DFT results

tetragonal LiAlHf2O6 in P4/mmm was studied in PBEsol, where its atomic volume equals 13 Å³/atom.
Experiment gives BaPbO3 (Imma) a volume of 15.44 Å³/atom (diffraction). Within PET-OMAD-S (machine-learned potential), orthorhombic BaPbO3 in Imma is found to have an atomic volume of 16 Å³/atom.
cubic In3GaN4 in P-43m (under biaxial strain of +0.75% in the (001) plane) was studied in PET-OMat-S+D3(BJ) (machine-learned potential), where its atomic volume equals 15 Å³/atom.
Within r²SCAN, SiGe3O8 in C2 is found to have an atomic volume of 15 Å³/atom.
trigonal MgCd2Zn3O6 in P3m1 was studied in MACE-MPA-0 (machine-learned potential), where its atomic volume equals 14 Å³/atom.
Experimentally, CaB6 (Pm-3m) has a volume of 10.21 Å³/atom (diffraction). Within PBEsol, cubic CaB6 in Pm-3m is found to have an atomic volume of 10 Å³/atom.
monoclinic AlBAs2 in Cm was studied in PBEsol, where its atomic volume equals 18 Å³/atom.
In the lab, Te (P3121) shows a volume of 33.77 Å³/atom (diffraction). Te-I was studied in PET-MAD-S 1.6+D3(BJ) (machine-learned potential), where its atomic volume equals 35 Å³/atom.
tetragonal Mn3Fe3Ga2C2 in P-4m2 was studied in MACE-MPA-0 (machine-learned potential), where its atomic volume equals 11 Å³/atom.
monoclinic InGaNAs in Pm was studied in MACE-MPA-0 (machine-learned potential), where its atomic volume equals 19 Å³/atom.
Experiment gives MnPt3 (Pm-3m) a volume of 14.80 Å³/atom (diffraction). L12 MnPt3 in Pm-3m (without spin polarization) was studied in optB88-vdW, where its atomic volume equals 15 Å³/atom.
tetragonal InGa5Sc2N8 in P-42m was studied in GFN1-xTB (tight binding), where its atomic volume equals 12 Å³/atom.
HfZrO4 in P-4m2 (at 3 GPa) was studied in SevenNet-l3i5 (machine-learned potential), where its atomic volume equals 11 Å³/atom.
hexagonal Nb3AlC2 in P63/mmc (under biaxial strain of +2% in the (0001) plane) was studied in r²SCAN, where its atomic volume equals 14 Å³/atom.
monoclinic TaHfSi2 in P21/m was studied in PBEsol, where its atomic volume equals 16 Å³/atom.
Within PBE, tetragonal CsInHf2O6 in P4/mmm (at a pressure of 9 GPa) is found to have an atomic volume of 14 Å³/atom.